Relaxed structures from a DFT study of interstitial Ti in Sb2S3 (Pnma)

They can include metastable forms and reference structures, such as a clean host or a free molecule. Learned potentials proposed many of the starting structures, and made any amorphous part.

A periodic cell (S36Sb24Ti, charge +4), relaxed in r2SCAN+rVV10 with forces of up to 0.16 eV/Å left:
61
Lattice="0 0 -11.2231 0 -11.4668 0 -11.522 0 0" pbc="T T T"
Sb -9.615 -7.014 -10.575
Sb -5.742 -7.021 -10.438
Sb -1.972 -6.998 -10.431
S -9.597 -1.475 -10.068
S -5.552 -1.233 -10.091
S -2.15 -1.21 -10.081
S -9.627 -9.334 -9.617
S -5.703 -9.385 -9.467
S -2.005 -9.378 -9.509
Ti -3.847 -10.96 -9.293
Sb -3.833 -2.679 -8.981
S -7.669 -6.396 -8.808
S -0.045 -6.386 -8.803
S -3.845 -6.305 -8.705
Sb -11.47 -2.485 -8.677
Sb -7.702 -2.471 -8.7
S -3.85 -0.583 -7.277
S -7.637 -0.43 -7.295
S -0.033 -0.425 -7.295
Sb -11.493 -8.343 -7.163
Sb -7.708 -8.349 -7.159
Sb -3.827 -8.27 -7.044
S -9.602 -3.305 -6.835
S -5.76 -3.413 -6.529
S -1.891 -3.407 -6.541
S -9.601 -7.157 -5.995
S -5.807 -7.151 -5.938
S -1.843 -7.153 -5.916
Sb -9.59 -1.063 -5.661
Sb -5.861 -1.211 -5.389
Sb -1.788 -1.21 -5.392
Sb -3.82 -4.514 -4.909
S -3.884 -9.895 -4.679
Sb -11.512 -4.586 -4.74
Sb -7.646 -4.586 -4.741
S -11.494 -10.009 -4.618
S -7.774 -10.013 -4.632
S -11.464 -2.262 -3.852
S -7.721 -2.269 -3.85
S -3.83 -2.308 -3.799
Sb -5.838 -8.81 -3.444
Sb -1.908 -8.818 -3.435
Sb -9.626 -8.894 -3.321
S -5.762 -5.202 -3.093
S -1.88 -5.198 -3.086
S -9.587 -5.165 -3.021
S -5.831 -11.033 -2.091
S -1.903 -11.038 -2.085
S -9.62 -11.001 -1.847
Sb -5.76 -3.201 -1.555
Sb -1.869 -3.202 -1.552
Sb -9.575 -3.196 -1.361
S -3.869 -8.051 -1.292
S -7.646 -8.114 -1.013
S -0.068 -8.116 -1.039
Sb -3.871 -10.397 -0.77
S -3.811 -4.273 -0.265
S -7.606 -4.294 -0.211
S -0.01 -4.29 -0.203
Sb -11.495 -10.376 -0.096
Sb -7.78 -10.39 -0.1

A periodic cell (S36Sb24Ti, charge +2), relaxed in r2SCAN+rVV10 with forces of up to 0.16 eV/Å left:
61
Lattice="0 0 -11.2231 0 -11.4668 0 -11.522 0 0" pbc="T T T"
Sb -11.484 -10.24 -11.194
Sb -7.679 -10.243 -11.219
Sb -9.501 -6.889 -10.496
Sb -5.677 -6.909 -10.351
Sb -1.784 -6.916 -10.42
S -5.818 -1.435 -10.255
S -1.738 -1.31 -10.346
S -9.708 -1.49 -10.086
S -9.543 -9.166 -9.492
S -1.855 -9.203 -9.483
S -5.666 -9.182 -9.397
Ti -3.739 -0.753 -9.41
Sb -4.57 -3.439 -9.313
Sb -0.103 -2.553 -8.858
S -3.711 -6.273 -8.655
S -11.445 -6.237 -8.701
S -7.623 -6.237 -8.69
Sb -7.894 -2.577 -8.714
S -7.701 -0.476 -7.365
S -0.105 -0.504 -7.35
Sb -11.434 -8.252 -7.166
Sb -7.623 -8.281 -7.18
S -3.847 -0.328 -7.232
Sb -3.764 -8.33 -7.121
S -9.627 -3.354 -6.738
S -5.8 -3.384 -6.581
S -1.997 -3.428 -6.567
S -9.521 -7.16 -5.899
S -5.695 -7.177 -5.921
S -1.81 -7.16 -5.886
Sb -9.697 -1.082 -5.691
Sb -5.908 -1.167 -5.507
Sb -1.894 -1.196 -5.49
Sb -0.137 -4.578 -4.892
Sb -3.904 -4.517 -4.943
Sb -7.775 -4.587 -4.82
S -7.648 -10.021 -4.571
S -3.806 -9.911 -4.566
S -11.483 -10.023 -4.538
S -11.514 -2.268 -3.932
S -7.734 -2.271 -3.866
S -3.899 -2.297 -3.832
Sb -5.751 -8.829 -3.364
Sb -9.56 -8.931 -3.265
Sb -1.858 -8.811 -3.338
S -5.836 -5.223 -3.142
S -1.938 -5.18 -3.138
S -9.647 -5.149 -3.103
S -5.715 -10.917 -1.853
S -1.88 -10.9 -1.85
S -9.521 -10.948 -1.748
Sb -5.868 -3.176 -1.74
Sb -1.855 -3.15 -1.638
Sb -9.625 -3.171 -1.498
S -3.792 -7.974 -1.069
S -11.451 -7.987 -1.002
S -7.606 -7.985 -0.967
S -3.83 -4.291 -0.44
Sb -3.807 -10.261 -0.337
S -0.03 -4.304 -0.303
S -7.694 -4.243 -0.296

A periodic cell (S36Sb24Ti, charge +2, atomic moments summing to 1.4 μB), relaxed in r2SCAN+rVV10 with forces of up to 0.13 eV/Å left:
61
Lattice="0 0 -11.2231 0 -11.4668 0 -11.522 0 0" pbc="T T T"
Sb -9.608 -6.943 -10.583
Sb -5.756 -6.993 -10.441
Sb -1.932 -6.987 -10.415
S -9.621 -1.434 -10.08
S -5.605 -1.302 -10.068
S -2.111 -1.289 -10.08
S -9.617 -9.272 -9.626
S -5.764 -9.258 -9.388
S -1.94 -9.265 -9.356
Ti -3.863 -10.986 -9.344
Sb -3.851 -2.745 -9.003
S -11.521 -6.322 -8.785
S -7.7 -6.336 -8.797
Sb -7.71 -2.497 -8.77
Sb -0.011 -2.482 -8.796
S -3.847 -6.265 -8.702
S -7.656 -0.477 -7.301
S -0.023 -0.482 -7.3
Sb -11.49 -8.303 -7.168
Sb -7.695 -8.305 -7.166
S -3.837 -0.703 -7.229
Sb -3.816 -8.274 -7.146
S -9.59 -3.406 -6.668
S -5.782 -3.473 -6.501
S -1.874 -3.468 -6.495
S -9.584 -7.118 -5.959
S -5.804 -7.158 -5.942
S -1.839 -7.148 -5.931
Sb -9.589 -1.161 -5.614
Sb -5.811 -1.21 -5.493
Sb -1.849 -1.207 -5.481
Sb -3.813 -4.57 -4.856
Sb -11.496 -4.598 -4.796
Sb -7.668 -4.595 -4.782
S -3.883 -9.916 -4.691
S -11.499 -9.994 -4.624
S -7.774 -9.993 -4.626
S -11.481 -2.317 -3.808
S -7.705 -2.316 -3.802
S -3.833 -2.335 -3.81
Sb -5.821 -8.811 -3.474
Sb -1.923 -8.82 -3.462
Sb -9.635 -8.871 -3.341
S -5.754 -5.226 -3.066
S -1.885 -5.227 -3.068
S -9.587 -5.233 -2.998
S -5.827 -11.018 -2.089
S -1.907 -11.02 -2.088
S -9.617 -10.947 -1.806
Sb -5.761 -3.204 -1.585
Sb -1.877 -3.207 -1.589
Sb -9.58 -3.23 -1.481
S -3.854 -8.021 -1.258
S -7.649 -8.068 -1.036
S -0.068 -8.078 -1.043
Sb -3.866 -10.379 -0.751
S -3.809 -4.272 -0.263
S -7.613 -4.258 -0.213
S -0.016 -4.263 -0.216
Sb -11.495 -10.317 -0.053
Sb -7.733 -10.328 -0.073

A periodic cell (S36Sb24Ti), relaxed in r2SCAN+rVV10 with forces of up to 0.18 eV/Å left:
61
Lattice="0 0 -11.2231 0 -11.4668 0 -11.522 0 0" pbc="T T T"
Sb -0.035 -10.256 -11.168
Sb -7.718 -10.219 -11.169
Sb -9.572 -6.882 -10.42
Sb -1.86 -6.887 -10.377
S -5.702 -1.333 -10.433
S -1.755 -1.321 -10.363
Sb -5.727 -6.876 -10.318
S -9.598 -1.368 -10.305
S -9.592 -9.172 -9.43
S -5.729 -9.164 -9.399
S -1.906 -9.18 -9.449
Sb -4.731 -3.383 -9.372
Ti -3.69 -0.81 -9.448
Sb -8.232 -3.247 -9.29
Sb -11.171 -3.005 -9.317
S -11.505 -6.263 -8.643
S -7.667 -6.272 -8.632
S -3.776 -6.259 -8.621
S -11.49 -0.566 -7.367
S -7.699 -0.552 -7.37
S -3.777 -0.303 -7.226
Sb -11.479 -8.303 -7.087
Sb -7.654 -8.347 -7.074
Sb -3.801 -8.325 -7.054
S -5.726 -3.403 -6.506
S -1.958 -3.434 -6.527
S -9.619 -3.414 -6.442
S -9.559 -7.159 -5.881
S -5.731 -7.15 -5.895
S -1.862 -7.137 -5.869
Sb -9.59 -1.023 -5.769
Sb -5.938 -1.098 -5.669
Sb -1.73 -1.132 -5.661
Sb -7.718 -4.539 -4.881
Sb -3.823 -4.505 -4.882
Sb -0.052 -4.514 -4.887
S -7.681 -9.927 -4.505
S -3.849 -9.856 -4.513
S -0.016 -9.931 -4.499
S -7.632 -2.286 -3.795
S -0.021 -2.28 -3.786
S -3.847 -2.335 -3.672
Sb -5.776 -8.753 -3.282
Sb -1.905 -8.733 -3.284
Sb -9.611 -8.852 -3.195
S -9.589 -5.186 -3.108
S -5.796 -5.237 -3.081
S -1.894 -5.177 -3.041
S -5.746 -10.85 -1.813
S -1.919 -10.833 -1.822
Sb -5.721 -3.124 -1.834
S -9.578 -10.896 -1.735
Sb -9.589 -3.133 -1.705
Sb -1.917 -3.064 -1.703
S -11.496 -7.97 -0.955
S -3.827 -7.925 -1.022
S -7.67 -7.959 -0.939
S -3.818 -4.293 -0.396
S -11.455 -4.287 -0.347
S -7.766 -4.321 -0.343
Sb -3.836 -10.224 -0.249

A periodic cell (S36Sb24Ti, atomic moments summing to 1.4 μB), relaxed in r2SCAN+rVV10 with forces of up to 0.19 eV/Å left:
61
Lattice="0 0 -11.2231 0 -11.4668 0 -11.522 0 0" pbc="T T T"
Sb -7.701 -10.23 -11.187
Sb -0.03 -10.24 -11.212
Sb -1.836 -6.865 -10.479
Sb -5.731 -6.873 -10.407
Sb -9.547 -6.843 -10.408
S -1.604 -1.309 -10.39
S -5.872 -1.383 -10.304
S -9.629 -1.424 -10.204
S -1.891 -9.121 -9.476
S -5.721 -9.151 -9.448
S -9.57 -9.123 -9.423
Ti -3.719 -1.129 -9.435
Sb -4.69 -3.697 -9.301
Sb -7.8 -2.825 -9.187
Sb -11.512 -2.57 -9.022
S -3.765 -6.251 -8.689
S -11.486 -6.209 -8.671
S -7.647 -6.246 -8.647
S -7.693 -0.616 -7.425
S -0.019 -0.541 -7.391
S -3.828 -0.228 -7.266
Sb -7.643 -8.303 -7.163
Sb -11.492 -8.248 -7.174
Sb -3.794 -8.339 -6.943
S -9.63 -3.436 -6.566
S -5.735 -3.432 -6.551
S -1.968 -3.409 -6.573
S -9.552 -7.187 -5.909
S -5.731 -7.142 -5.879
S -1.857 -7.123 -5.865
Sb -9.578 -1.115 -5.731
Sb -5.838 -1.114 -5.717
Sb -1.887 -1.136 -5.618
Sb -3.83 -4.508 -4.874
Sb -0.029 -4.519 -4.909
Sb -7.74 -4.559 -4.846
S -7.652 -10 -4.516
S -0.02 -9.98 -4.518
S -3.837 -9.873 -4.512
S -7.68 -2.282 -3.859
S -0.029 -2.272 -3.854
S -3.853 -2.291 -3.776
Sb -9.597 -8.913 -3.277
Sb -5.786 -8.827 -3.241
Sb -1.878 -8.8 -3.22
S -9.605 -5.174 -3.097
S -5.811 -5.203 -3.106
S -1.904 -5.197 -3.093
S -1.923 -10.871 -1.762
Sb -5.767 -3.105 -1.8
S -9.575 -10.912 -1.746
S -5.716 -10.893 -1.748
Sb -1.845 -3.136 -1.684
Sb -9.628 -3.143 -1.605
S -11.478 -7.954 -1
S -7.669 -7.966 -0.967
S -3.813 -7.946 -1.003
S -3.857 -4.312 -0.465
S -11.503 -4.272 -0.317
S -7.716 -4.222 -0.306
Sb -3.862 -10.247 -0.062

A periodic cell (S36Sb24Ti, charge -2), relaxed in r2SCAN+rVV10 with forces of up to 0.16 eV/Å left:
61
Lattice="0 0 -11.2231 0 -11.4668 0 -11.522 0 0" pbc="T T T"
Sb -1.9 -6.482 -10.385
Sb -9.73 -6.829 -10.27
Sb -5.608 -6.81 -10.312
S -1.938 -1.58 -10.289
S -5.782 -1.463 -10.254
S -9.64 -1.478 -10.241
S -5.813 -9.125 -9.545
S -9.522 -9.11 -9.44
S -1.946 -9.753 -9.24
Sb -3.887 -2.681 -9.082
Sb -0.002 -2.718 -9.054
Sb -7.71 -2.591 -8.973
S -7.625 -6.192 -8.602
S -3.752 -6.225 -8.56
S -0.116 -6.172 -8.543
Ti -1.915 -7.877 -7.981
S -3.815 -0.674 -7.492
S -0.042 -0.688 -7.499
S -7.685 -0.507 -7.52
Sb -7.623 -8.218 -7.04
Sb -10.95 -9.183 -6.831
Sb -4.355 -9.139 -6.791
S -9.593 -3.432 -6.759
S -1.916 -3.528 -6.655
S -5.769 -3.434 -6.733
S -9.633 -7.199 -5.951
S -5.656 -7.168 -5.871
Sb -9.619 -1.131 -5.803
Sb -5.751 -1.148 -5.784
S -1.902 -7.022 -5.679
Sb -1.919 -1.263 -5.647
Sb -0.064 -4.619 -4.952
Sb -7.71 -4.533 -4.952
Sb -3.851 -4.612 -4.935
S -0.106 -9.957 -4.517
S -3.777 -9.936 -4.467
S -7.716 -9.861 -4.45
S -11.515 -2.275 -3.978
S -7.687 -2.253 -4.035
S -3.857 -2.273 -3.961
Sb -1.914 -8.416 -3.554
S -9.552 -5.149 -3.169
S -5.798 -5.145 -3.161
S -1.925 -5.106 -3.152
Sb -9.604 -8.792 -3.14
Sb -5.836 -8.753 -3.138
S -9.657 -10.874 -1.784
S -5.751 -10.853 -1.794
S -1.897 -10.744 -1.76
Sb -9.521 -3.112 -1.665
Sb -5.798 -3.091 -1.68
Sb -1.891 -3.038 -1.652
S -7.711 -7.963 -1.11
S -3.804 -7.899 -0.866
S -0.006 -7.896 -0.801
S -11.447 -4.229 -0.477
S -3.858 -4.203 -0.468
S -7.653 -4.267 -0.388
Sb -7.663 -10.187 -0.004
Sb -3.764 -10.221 -0.035
Sb -0.083 -10.24 -0.017

A periodic cell (S36Sb24Ti, charge -2, atomic moments summing to 1.2 μB), relaxed in r2SCAN+rVV10 with forces of up to 0.14 eV/Å left:
61
Lattice="0 0 -11.2231 0 -11.4668 0 -11.522 0 0" pbc="T T T"
Sb -1.83 -7.02 -10.678
Sb -5.606 -6.921 -10.609
Sb -9.57 -6.883 -10.475
S -6.213 -1.138 -10.488
S -9.874 -1.251 -10.386
S -1.798 -1.288 -10.215
S -1.802 -9.29 -9.638
S -9.611 -9.19 -9.583
S -5.731 -9.165 -9.57
Ti -4.112 -1.783 -9.639
Sb -7.574 -2.687 -9.131
Sb -11.501 -2.549 -9.103
S -3.586 -6.509 -8.897
S -11.483 -6.264 -8.774
S -7.708 -6.286 -8.805
Sb -5.092 -3.942 -8.346
S -3.907 -0.516 -7.535
S -7.608 -0.583 -7.366
Sb -7.61 -8.27 -7.256
S -11.445 -0.571 -7.329
Sb -3.72 -8.392 -7.171
Sb -11.45 -8.238 -7.221
S -1.965 -3.491 -6.52
S -9.531 -3.512 -6.434
S -5.647 -7.13 -6.085
S -5.807 -3.296 -6.095
S -9.526 -7.147 -5.956
S -1.857 -7.14 -5.97
Sb -5.686 -0.833 -5.756
Sb -1.859 -1.189 -5.706
Sb -9.536 -1.182 -5.603
Sb -0.077 -4.501 -4.8
S -0.001 -9.957 -4.592
S -7.63 -9.894 -4.626
S -3.818 -9.917 -4.624
Sb -7.88 -4.564 -4.578
Sb -3.844 -4.52 -4.543
S -0.041 -2.19 -3.895
S -7.725 -2.289 -3.642
S -3.777 -2.244 -3.6
Sb -5.724 -8.81 -3.354
Sb -1.873 -8.866 -3.272
Sb -9.592 -8.844 -3.332
S -9.721 -5.152 -2.926
S -1.883 -5.111 -2.883
S -5.714 -5.165 -2.839
S -1.956 -10.974 -1.876
S -9.498 -10.933 -1.936
S -5.696 -10.857 -1.881
Sb -5.779 -2.955 -1.67
Sb -1.859 -2.951 -1.499
Sb -9.651 -2.997 -1.401
S -11.447 -8.055 -1.21
S -7.612 -7.876 -1.143
S -3.79 -7.875 -1.12
Sb -7.608 -10.172 -0.162
S -11.505 -4.239 -0.178
S -7.676 -4.159 -0.24
Sb -11.43 -10.364 -0.131
Sb -3.764 -10.409 -0.054
S -3.834 -3.738 -0.029

A periodic cell (S36Sb24Ti, charge -4), relaxed in r2SCAN+rVV10 with forces of up to 0.14 eV/Å left:
61
Lattice="0 0 -11.2231 0 -11.4668 0 -11.522 0 0" pbc="T T T"
Sb -3.747 -10.07 -11.179
Sb -7.664 -10.162 -11.149
Sb -5.672 -6.761 -10.255
Sb -1.909 -6.395 -10.278
S -9.668 -1.567 -10.281
S -1.955 -1.614 -10.32
S -5.789 -1.539 -10.291
Sb -9.673 -6.773 -10.22
S -1.927 -9.692 -9.252
S -9.596 -9.008 -9.25
S -5.662 -9.034 -9.344
Sb -3.884 -2.767 -9.13
Sb -0.046 -2.808 -9.092
Sb -7.723 -2.673 -9.012
S -7.611 -6.153 -8.478
S -3.697 -6.185 -8.408
S -0.143 -6.176 -8.391
Ti -1.931 -7.818 -7.919
S -3.818 -0.719 -7.572
S -0.051 -0.733 -7.581
S -7.704 -0.566 -7.607
Sb -7.601 -8.331 -7.183
Sb -11.064 -9.286 -6.782
S -9.617 -3.459 -6.817
S -5.773 -3.457 -6.796
Sb -4.296 -9.258 -6.708
S -1.933 -3.537 -6.684
S -9.567 -7.352 -5.886
Sb -5.742 -1.152 -5.862
Sb -9.637 -1.127 -5.88
S -5.707 -7.293 -5.838
Sb -1.924 -1.219 -5.682
S -1.919 -7.049 -5.605
Sb -7.72 -4.566 -4.988
Sb -3.833 -4.649 -5.009
Sb -0.104 -4.644 -5.025
S -7.72 -10.165 -4.72
S -0.181 -10.08 -4.505
S -3.708 -10.065 -4.421
S -7.694 -2.272 -4.107
S -3.873 -2.282 -4.024
S -0.007 -2.288 -4.031
Sb -1.907 -8.569 -3.519
Sb -9.187 -8.603 -3.422
Sb -6.245 -8.637 -3.338
S -9.565 -5.145 -3.217
S -5.805 -5.138 -3.208
S -1.942 -5.09 -3.198
S -9.472 -10.683 -1.687
S -5.941 -10.667 -1.713
S -1.846 -10.713 -1.668
Sb -9.528 -3.093 -1.708
Sb -5.802 -3.076 -1.734
Sb -1.899 -3.022 -1.713
S -3.799 -7.771 -0.785
S -11.473 -7.773 -0.733
S -7.669 -7.744 -0.568
S -11.466 -4.234 -0.555
S -7.66 -4.277 -0.452
S -3.861 -4.213 -0.536
Sb -11.503 -10.124 -0.022

A periodic cell (S36Sb24Ti, charge -3, atomic moments summing to 0.6 μB), relaxed in r2SCAN+rVV10 with forces of up to 0.11 eV/Å left:
61
Lattice="0 0 -11.2231 0 -11.4668 0 -11.522 0 0" pbc="T T T"
Sb -7.658 -10.184 -11.092
Sb -1.912 -6.47 -10.445
Sb -5.727 -6.789 -10.272
S -1.954 -1.552 -10.287
S -9.665 -1.537 -10.265
S -5.788 -1.509 -10.278
Sb -9.624 -6.809 -10.244
S -1.917 -9.463 -9.382
S -5.652 -9.07 -9.375
S -9.605 -9.045 -9.278
Sb -0.041 -2.758 -9.08
Sb -3.878 -2.722 -9.116
Sb -7.722 -2.65 -9.025
S -7.605 -6.172 -8.494
S -3.627 -6.224 -8.537
S -0.223 -6.218 -8.518
Ti -1.933 -7.782 -7.788
S -3.817 -0.684 -7.552
S -0.056 -0.696 -7.564
S -7.699 -0.555 -7.59
Sb -7.599 -8.342 -7.12
S -5.782 -3.451 -6.772
S -9.607 -3.442 -6.79
Sb -11.05 -9.265 -6.749
Sb -4.309 -9.258 -6.67
S -1.933 -3.52 -6.69
S -9.564 -7.324 -5.887
Sb -9.639 -1.1 -5.872
Sb -5.748 -1.13 -5.854
S -5.702 -7.267 -5.842
Sb -1.927 -1.214 -5.678
S -1.927 -7.062 -5.545
Sb -3.84 -4.619 -4.986
Sb -0.1 -4.615 -4.995
Sb -7.716 -4.543 -5.011
S -7.706 -10.159 -4.733
S -0.159 -10.091 -4.49
S -3.727 -10.084 -4.399
S -7.696 -2.28 -4.042
S -3.875 -2.278 -4.004
S -0.003 -2.282 -4.011
Sb -9.187 -8.652 -3.373
Sb -1.907 -8.641 -3.435
Sb -6.244 -8.657 -3.306
S -9.58 -5.172 -3.217
S -5.789 -5.159 -3.206
S -1.943 -5.076 -3.181
Sb -5.793 -3.108 -1.751
S -9.438 -10.71 -1.694
S -5.94 -10.685 -1.704
S -1.848 -10.748 -1.694
Sb -9.548 -3.135 -1.742
Sb -1.9 -3.009 -1.702
S -3.864 -7.81 -0.874
S -11.414 -7.811 -0.816
S -7.675 -7.77 -0.57
S -7.662 -4.273 -0.451
S -11.505 -4.232 -0.517
S -3.83 -4.21 -0.501
Sb -11.476 -10.148 -0.053
Sb -3.801 -10.096 0

A periodic cell (S36Sb24Ti, charge -1, atomic moments summing to 0.7 μB), relaxed in r2SCAN+rVV10 with forces of up to 0.14 eV/Å left:
61
Lattice="0 0 -11.2231 0 -11.4668 0 -11.522 0 0" pbc="T T T"
Sb -1.909 -6.697 -10.639
Sb -9.621 -6.843 -10.296
Sb -5.73 -6.835 -10.329
S -9.64 -1.445 -10.211
S -5.782 -1.434 -10.217
S -1.944 -1.441 -10.213
S -1.924 -9.081 -9.684
S -5.725 -9.168 -9.58
S -9.589 -9.141 -9.502
Sb -0.028 -2.661 -9.057
Sb -3.866 -2.638 -9.062
Sb -7.708 -2.577 -8.966
S -3.606 -6.253 -8.755
S -0.256 -6.224 -8.755
S -7.618 -6.258 -8.647
Ti -1.937 -7.729 -7.609
S -0.055 -0.637 -7.458
S -7.693 -0.518 -7.481
S -3.809 -0.627 -7.449
Sb -7.622 -8.353 -6.912
Sb -10.976 -9.152 -6.82
Sb -4.374 -9.146 -6.769
S -9.598 -3.433 -6.693
S -5.774 -3.436 -6.684
S -1.924 -3.499 -6.629
S -9.617 -7.172 -5.963
S -5.684 -7.149 -5.888
Sb -9.628 -1.126 -5.763
Sb -5.77 -1.137 -5.753
Sb -1.93 -1.236 -5.642
S -1.943 -7.028 -5.469
Sb -3.843 -4.582 -4.893
Sb -0.052 -4.586 -4.898
Sb -7.708 -4.524 -4.93
S -7.694 -9.944 -4.568
S -0.024 -9.977 -4.486
S -3.83 -9.993 -4.425
S -11.515 -2.271 -3.929
S -7.689 -2.263 -3.945
S -3.863 -2.265 -3.914
Sb -9.561 -8.812 -3.221
Sb -5.811 -8.787 -3.185
Sb -1.918 -8.688 -3.216
S -9.583 -5.167 -3.134
S -5.782 -5.173 -3.129
S -1.925 -5.08 -3.091
S -9.561 -10.899 -1.819
S -5.809 -10.899 -1.815
S -1.883 -10.852 -1.818
Sb -9.556 -3.134 -1.659
Sb -5.783 -3.128 -1.676
Sb -1.905 -3.002 -1.667
S -11.407 -7.961 -1.064
S -3.926 -7.996 -1.12
S -7.682 -7.956 -1.034
S -7.665 -4.25 -0.365
S -11.515 -4.189 -0.404
S -3.812 -4.168 -0.402
Sb -11.486 -10.229 -0.079
Sb -3.849 -10.238 -0.082
Sb -7.657 -10.224 -0.02

A periodic cell (S36Sb24Ti, charge +1, atomic moments summing to 0.8 μB), relaxed in r2SCAN+rVV10 with forces of up to 0.12 eV/Å left:
61
Lattice="0 0 -11.2231 0 -11.4668 0 -11.522 0 0" pbc="T T T"
Sb -7.68 -10.315 -11.12
Sb -9.676 -6.96 -10.47
Sb -5.855 -6.969 -10.491
S -1.776 -1.624 -10.326
S -5.86 -1.46 -10.287
S -9.526 -1.464 -10.16
Sb -1.96 -6.087 -10.05
S -5.785 -9.232 -9.486
S -9.687 -9.201 -9.447
Sb -3.317 -3.479 -9.358
S -1.98 -9.029 -9.19
Sb -11.351 -2.807 -9.155
Sb -7.576 -2.633 -9.02
Ti -2.073 -11.275 -8.811
S -7.717 -6.292 -8.714
S -3.992 -6.216 -8.535
S -11.496 -6.125 -8.491
S -0.181 -0.574 -7.598
S -7.599 -0.559 -7.403
S -3.767 -0.448 -7.41
Sb -7.705 -8.265 -7.114
Sb -0.03 -8.312 -7.082
Sb -3.85 -8.344 -6.983
S -1.907 -3.494 -6.554
S -9.664 -3.408 -6.646
S -5.652 -3.426 -6.549
S -9.582 -7.159 -5.862
S -1.939 -7.183 -5.839
S -5.845 -7.137 -5.83
Sb -9.437 -1.169 -5.682
Sb -1.924 -1.173 -5.706
Sb -5.82 -1.183 -5.579
Sb -11.439 -4.563 -4.95
Sb -7.548 -4.621 -4.859
Sb -3.858 -4.565 -4.844
S -0.069 -9.99 -4.559
S -7.736 -10.046 -4.506
S -3.927 -9.928 -4.509
S -7.708 -2.175 -4.026
S -11.495 -2.337 -3.807
S -3.77 -2.301 -3.803
Sb -9.682 -8.925 -3.295
Sb -1.971 -8.876 -3.211
Sb -5.819 -8.826 -3.231
S -9.5 -5.168 -3.126
S -1.868 -5.239 -3.108
S -5.818 -5.06 -3.091
Sb -1.818 -3.074 -1.999
S -1.961 -10.98 -1.82
S -5.826 -10.921 -1.751
S -9.659 -10.969 -1.749
Sb -9.507 -3.205 -1.576
Sb -5.891 -2.926 -1.3
S -3.867 -8.03 -1.052
S -0.061 -8.021 -1.007
S -7.746 -8.026 -0.927
S -3.946 -4.261 -0.457
S -11.397 -4.234 -0.368
S -7.655 -4.351 -0.229
Sb -11.498 -10.267 -0.112
Sb -3.909 -10.269 -0.117

A periodic cell (S36Sb24Ti, charge +3, atomic moments summing to 0.8 μB), relaxed in r2SCAN+rVV10 with forces of up to 0.12 eV/Å left:
61
Lattice="0 0 -11.2231 0 -11.4668 0 -11.522 0 0" pbc="T T T"
Sb -9.618 -6.999 -10.582
Sb -5.755 -7.006 -10.426
Sb -1.966 -6.984 -10.415
S -9.608 -1.457 -10.07
S -5.575 -1.272 -10.075
S -2.109 -1.264 -10.07
S -9.626 -9.315 -9.621
S -5.746 -9.342 -9.483
S -1.982 -9.338 -9.507
Ti -3.855 -10.982 -9.268
Sb -3.833 -2.688 -8.984
S -7.687 -6.366 -8.802
S -0.035 -6.365 -8.795
S -3.853 -6.275 -8.697
Sb -11.506 -2.475 -8.725
Sb -7.697 -2.475 -8.733
S -7.639 -0.449 -7.29
S -0.026 -0.446 -7.286
Sb -11.486 -8.328 -7.156
Sb -7.703 -8.335 -7.175
S -3.843 -0.635 -7.231
Sb -3.827 -8.273 -7.102
S -9.596 -3.33 -6.772
S -5.766 -3.427 -6.518
S -1.883 -3.426 -6.52
S -9.593 -7.141 -5.99
S -5.811 -7.158 -5.945
S -1.839 -7.149 -5.922
Sb -9.584 -1.095 -5.639
Sb -5.854 -1.215 -5.403
Sb -1.785 -1.216 -5.394
Sb -3.814 -4.525 -4.901
Sb -11.501 -4.583 -4.775
Sb -7.646 -4.585 -4.76
S -3.881 -9.903 -4.686
S -11.507 -9.997 -4.628
S -7.77 -10.002 -4.636
S -11.464 -2.276 -3.833
S -7.712 -2.284 -3.829
S -3.827 -2.32 -3.79
Sb -5.832 -8.81 -3.458
Sb -1.918 -8.812 -3.447
Sb -9.631 -8.902 -3.306
S -5.763 -5.208 -3.089
S -1.875 -5.203 -3.092
S -9.584 -5.179 -3.022
S -5.829 -11.022 -2.087
S -1.904 -11.025 -2.085
S -9.626 -10.994 -1.852
Sb -5.753 -3.207 -1.561
Sb -1.869 -3.21 -1.56
Sb -9.573 -3.205 -1.395
S -3.87 -8.037 -1.282
S -7.656 -8.103 -1.025
S -0.067 -8.104 -1.04
Sb -3.869 -10.381 -0.763
S -3.808 -4.286 -0.281
S -7.611 -4.283 -0.207
S 0 -4.287 -0.208
Sb -11.508 -10.366 -0.091
Sb -7.767 -10.374 -0.086

A periodic cell (S36Sb24Ti, charge +2, atomic moments summing to 1.5 μB), relaxed in r2SCAN+rVV10 with forces of up to 0.11 eV/Å left:
61
Lattice="0 0 -11.2231 0 -11.4668 0 -11.522 0 0" pbc="T T T"
Sb -11.494 -10.258 -11.115
Sb -9.6 -6.886 -10.427
Sb -1.84 -6.874 -10.412
S -9.58 -1.481 -10.268
S -1.966 -1.478 -10.284
S -5.767 -1.469 -10.224
Sb -5.724 -6.88 -9.763
S -9.521 -9.137 -9.449
S -1.923 -9.133 -9.435
S -5.734 -9.227 -9.225
Sb -0.005 -2.544 -9.046
Sb -7.698 -2.546 -8.927
Sb -3.836 -2.54 -8.946
S -11.456 -6.245 -8.654
S -7.677 -6.221 -8.422
S -3.774 -6.214 -8.424
S -0.011 -0.55 -7.482
S -7.7 -0.533 -7.415
S -3.824 -0.53 -7.422
Sb -11.467 -8.325 -7.186
Sb -7.666 -8.418 -7.016
Sb -3.755 -8.411 -7.012
S -1.871 -3.457 -6.654
S -9.631 -3.442 -6.686
S -5.75 -3.424 -6.686
S -9.597 -7.233 -5.858
S -1.814 -7.222 -5.871
S -5.71 -7.299 -5.809
Sb -9.613 -1.157 -5.702
Sb -1.934 -1.154 -5.723
Sb -5.781 -1.192 -5.627
Sb -7.753 -4.557 -5.076
Sb -3.744 -4.539 -5.04
Sb -11.509 -4.621 -4.854
S -7.752 -10.065 -4.553
S -0.014 -10.105 -4.524
S -3.79 -10.042 -4.542
S -7.706 -2.315 -4.001
S -3.813 -2.304 -3.976
S -11.494 -2.375 -3.798
Sb -5.781 -8.899 -3.357
Sb -9.632 -8.911 -3.319
Sb -1.883 -8.923 -3.33
S -5.763 -5.069 -3.285
S -9.547 -5.302 -3.196
S -1.925 -5.285 -3.193
S -5.721 -10.909 -1.786
S -9.585 -10.883 -1.7
S -1.897 -10.875 -1.689
Sb -9.572 -3.302 -1.717
Sb -1.884 -3.26 -1.731
Sb -5.736 -3.08 -1.571
Ti -5.715 -6.351 -1.232
S -7.679 -7.948 -1.123
S -3.802 -7.923 -0.96
S -11.491 -7.944 -0.868
S -3.955 -4.444 -0.458
S -7.477 -4.47 -0.41
S -11.49 -4.319 -0.407
Sb -7.638 -10.235 -0.075
Sb -3.828 -10.256 -0.035
